DFT results

MgHg2CdS4 (space group P-4m2); DFT (r2SCAN); ρ: 5.53 g/cm^3; energy above the convex hull of competing phases: 27 meV per atom; energy of cohesion: 2.66 eV atom⁻¹
RbScS₂ (space group No. 166); r²SCAN+rVV10; ρ: 3.37 g/cm^3; energy above the convex hull of competing phases: -60 meV per atom; energy of cohesion: 4.82 eV atom⁻¹
FeCu₂Al₇ (space group No. 128); DFT (r2SCAN); net magnetic moment μ: 0.0 Bohr magnetons per atom
tetragonal MnCuAs (space group P4/nmm); DFT (r2SCAN); net magnetic moment μ: 0.0 Bohr magnetons per atom
TlAsSe₂ (space group No. 4); DFT (r2SCAN); formation energy: -0.3 eV atom⁻¹
Li2Zn2(CO3)3 (space group R32); DFT (r2SCAN); ρ: 3.55 g/cm^3; energy above the convex hull of competing phases: 26 meV per atom; energy of cohesion: 5.12 eV atom⁻¹
TlCuSc₂Se₄ (space group No. 160); DFT (r2SCAN); formation energy: -1.4 eV atom⁻¹
Mo₂CBi₂ (space group No. 194); DFT (r2SCAN); mean atomic volume: 21 A^3/atom
Zr₂ReRh (space group No. 225); r²SCAN+rVV10; mean atomic volume: 18 A^3/atom
TiPt₃ (space group No. 59), V_Ti× center, under titanium-rich conditions; DFT-PBE; defect formation energy: 4.5 eV
Bi₃Rh₃W₅O₂₄ (space group No. 1), Nb_W center; DFT (r2SCAN); acceptor-related photoluminescence bandwidth (room temperature): 0.43 eV; defect electron-phonon coupling strength (Huang-Rhys S): 6.4
LuIrSi (space group No. 62); DFT (r2SCAN); formation energy: -1.2 eV atom⁻¹
(10-2)-oriented PbGe₃Se₄ surface (space group No. 6); r²SCAN+rVV10; semilocal electron affinity χ = E_vac − EC: 4.25 eV; ionization potential (semilocal DFT): 5.14 eV
Ta2Si (space group I4/mcm), (112) surface; r²SCAN+rVV10; work function Φ: 4.2 eV
Li2Ce4N4S3 (space group R3m); r²SCAN+rVV10; bulk modulus: 89 GPa; G: 48 GPa; Young modulus: 122 GPa
Tl3OBr (space group P63/mmc), (10-10) surface; r²SCAN+rVV10; ionization potential (semilocal DFT): 4.87 eV; semilocal electron affinity χ = E_vac − EC: 3.41 eV
Ca₃GeO₄Cl₂ (space group No. 62); DFT (r2SCAN); ρ: 3.16 g/cm^3; energy above the convex hull of competing phases: 4 meV per atom; energy of cohesion: 5.19 eV atom⁻¹
Sc₂Co₃Si₅ (space group No. 128); DFT-PBEsol; mean atomic volume: 13 A^3/atom
(0001)-oriented BiAl₃O₆ surface (space group No. 147); r²SCAN+D4; ionization potential (IP): 4.7 eV
LiLa2Ir (space group Fm-3m); DFT-PBE; formation energy: -0.4 eV atom⁻¹
MgCN₂ (magnesium carbodiimide) (space group No. 166); hybrid DFT (HSE06); calculated electronic band gap: 5.1 eV
(110)-oriented B3 aluminium antimonide surface; HSE06, with the vacuum from r²SCAN+rVV10; HSE06-calculated ionization energy (IE): 5.17 eV; depth of the HSE06 conduction band minimum below the vacuum level: 3.46 eV; vs experiment: ionisation energy = 5.22 eV ((110) face), electron affinity = 3.65 eV (single crystal, (110) face, photoelectric threshold minus gap)
C in Al20Ga22In6N48; HSE (32% exact exchange); formation energy relative to the unstrained binary compounds: 65 meV per cation
MgAu9 (space group P-3m1); DFT (r2SCAN); calculated electronic band gap: 0.0 eV
orthorhombic perovskite potassium calcium trifluoride; DFT (r2SCAN); calculated electronic band gap: 7.7 eV; vs experiment: band gap = 10.86 eV
HfNi2Ge2 (space group I4/mmm); DFT (r2SCAN); mean atomic volume: 14 A^3/atom
(110)-oriented US₂O₉ surface (space group No. 2); r²SCAN+rVV10; semilocal electron affinity χ = E_vac − EC: 6.24 eV; ionization potential (semilocal DFT): 9.01 eV
H|Ge1Si1|F at −3% strain with 15×10¹² holes per cm²; VASP (PBE, rigid bands); energy-gap Stark shift: 35 meV
Li₃AlTe₃ (space group No. 1); r²SCAN+rVV10; ρ: 3.90 g/cm^3; energy of cohesion: 3.24 eV atom⁻¹
Th₂Rh₂Pb (space group No. 15); DFT (r2SCAN); formation energy: -0.7 eV atom⁻¹
cation-initiated Si₅Ge₃ on GaIn₃As₄ under −1.2% strain; VASP (PBE) (remark: positive if it keeps its carrier in the second material); valence-band discontinuity ΔEV: -0.312 eV; conduction-band discontinuity ΔEC: 0.414 eV
(201)-oriented La₂Pd₂In surface (space group No. 127); PET-MAD, on a structure that it relaxed and DFT didn't; nitrogen adatom adsorption energy Ead predicted by an ML potential on its own relaxed structure: -0.98 eV